Ti3Pt2Au [P4/mmm, #123]; HSE06 hybrid DFT; calculated electronic band gap 0.00 eV
Tl2MnSnTe4 [I-42m, #121]; CAM-B3LYP; calculated electronic band gap 3.55 eV
LiNCO [Cmcm]; evGW0@r2SCAN; calculated electronic band gap 8.13 eV
In6PBi4Sb [P3m1, #156]; WC; calculated electronic band gap 0.00 eV
CdGaAsTe [R3m]; HSE06 hybrid DFT; calculated electronic band gap 0.00 eV
LuCo2Ge2 [I4/mmm, #139]; BLYP; calculated electronic band gap 0.00 eV
IrPt4 [I4/m, #87], uniaxial strain ε = -2% along [110]; r2SCAN meta-GGA; calculated electronic band gap 0.00 eV
wurtzite magnesium selenide [P63mc, #186], uniaxial strain ∥ [11-20]: +1.5%, transverse dimensions constant; HSE06 hybrid DFT; calculated electronic band gap 3.57 eV; vs experimental value: unstrained MgSe (zincblende, F-43m): band gap = 4.0 eV
Ba2RuZnO6 [Fm-3m, #225], uniaxial strain ε = -2% along [111]; PBEsol+SOC (remark: not the ground state); calculated electronic band gap 0.00 eV
Ti2TaMo3 [Cmmm, #65], uniaxial strain ε = -1% along [100]; OFR2; calculated electronic band gap 0.00 eV
InAl4Sb5 [R3m, #160]; HSE06 hybrid DFT; calculated electronic band gap 1.47 eV
NaAuH2 [R-3m]; DFT (PBEsol); calculated electronic band gap 1.64 eV
ilmenite-type magnesium titanium trioxide, uniaxial strain ε = -3.6% along [1-100]; DD-PBE0; calculated electronic band gap 5.67 eV; vs experimental value: unstrained MgTiO3 (R-3): band gap = 3.7 eV (298 K)
LaSc2Ga3 [P4/mmm, #123], +1.6% (001) biaxial strain; WC; calculated electronic band gap 0.00 eV
CdZnSe2 [P-4m2, #115]; r2SCAN meta-GGA; calculated electronic band gap 1.29 eV; vs experimental value: CdZnSe2 (alloy, F-43m): band gap = 2.1 eV (experimental value quoted from Adachi's 2009 compilation)
Lu2O2S [P63/mmc]; DFT (PBEsol); calculated electronic band gap 2.85 eV; vs experimental value: Lu2O2S (P-3m1): band gap = 4.48 eV (powder, diffuse reflectance)
WOBr3 [C2/m], -2% uniaxial strain along [100]; vdW-DF-cx; calculated electronic band gap 0.00 eV
Pt5Mg [P4/mmm]; DFT (PBEsol); calculated electronic band gap 0.00 eV
Li2Ga2S3Se [C2]; DD-r2SCANH; calculated electronic band gap 4.66 eV
KLi4CuO2Se [P4/mmm]; evGW0@r2SCAN; calculated electronic band gap 4.07 eV
GaBP2 [P-4m2, #115]; evGW0@r2SCAN; calculated electronic band gap 1.43 eV
Na2BeGeSe3S [P1, #1], +1.5% biaxial (001) strain at constant perpendicular cell length; HSE06 hybrid DFT; calculated electronic band gap 3.15 eV
double perovskite Sr2AlTaO6 [Fm-3m]; QSGW; calculated electronic band gap 6.60 eV
NaPt2S3 [R-3m, #166], fixed NaPt2Se3 cell; evGW0@r2SCAN; calculated electronic band gap 2.08 eV